First-principles data

crystal; space group; case; observed; method; result
Mg₂AsI; R3m; -; -; MACE-MPA-0 (machine-learned potential); "elastic tensor component C11 57.77 GPa; elastic tensor component C12 17.22 GPa; elastic tensor component C13 -4.29 GPa; elastic tensor component C33 25.30 GPa; elastic tensor component C44 -8.65 GPa"
TaRu₂Si; P4/mmm; keeping the WRu₂Si lattice; -; BEEF-vdW; "density of electronic states g(E) within roughly 0.2 eV on either side of the Fermi level 0.744 states/eV per atom; mean carrier speed at the Fermi energy 4.704 10⁵ m/s"
PtNi; R3̄m; biaxially strained by +1% in the (112̄0) plane; -; DFT-HSE06; volume 13.8 Å3/atom
ZrMo3CN3; Amm2; on the lattice of ZrNb3CN3; -; rSCAN; density of electronic states g(E) within roughly 0.2 eV on either side of the Fermi level 0.615 states/eV per atom
WPd2Ag; P4/mmm; +0.75% biaxial strain in the (001) plane; -; DFT-HSE06; volume 15.6 Å3/atom
LaHfPt2Ge2; P-3m1; -; -; DFT-r2SCAN; ρλ product along [001] 16.50 10⁻¹⁶ Ω m²
YClBr₂; C2/m; -; -; PET-MAD-S 1.6+D3(BJ) (machine-learned potential); "Voigt–Reuss–Hill shear modulus 5.92 GPa; Young's modulus (Voigt–Reuss–Hill average) 14.88 GPa; Poisson's ratio (Voigt–Reuss–Hill average) 0.257"
ilmenite-type MnNiO₃; R3̄; biaxially strained by -2% in the (0001) plane; unstrained MnNiO3 (R-3): saturation moment per atom 0.088 μB (298 K, room temperature, not ground state); r2SCAN+rVV10; net spin moment 0.20 μB per atom
ScLa₂Y; I4̄m2; -; -; PET-MAD-S 1.6 (machine-learned potential); formation energy 0.06 eV atom⁻¹
Cs₂KInCl₆; R3̄; -; -; PET-OMAD-S (machine-learned potential); formation energy -1.74 eV atom⁻¹
CdSiF₆; R3̄; -; -; DFT (LDA); computed minimum direct energy gap 5.079 eV
TiPt4Al3; I4/mmm; -; -; DFT-PBEsol; bulk elastic modulus 204 GPa
SrAg₂Se₂; P3̄m1; -; -; N12; formation energy -0.76 eV atom⁻¹
Cu₂CdSnTeS₃; Cm; -; -; PET-OMat-S (machine-learned potential); "transverse sound velocity vt of the polycrystalline aggregate 2.072 km/s; θD from elastic constants 240.4 K"
vanadium; Pm3̄n; -; V (Im-3m): volume 13.78 Å³/atom (diffraction); PET-OMAD-S (machine-learned potential); volume 13.1 Å3/atom
ScHfB₄; Immm; -; -; DFT (LDA); density of electronic states g(E) within roughly 0.2 eV on either side of the Fermi level 0.203 states/eV per atom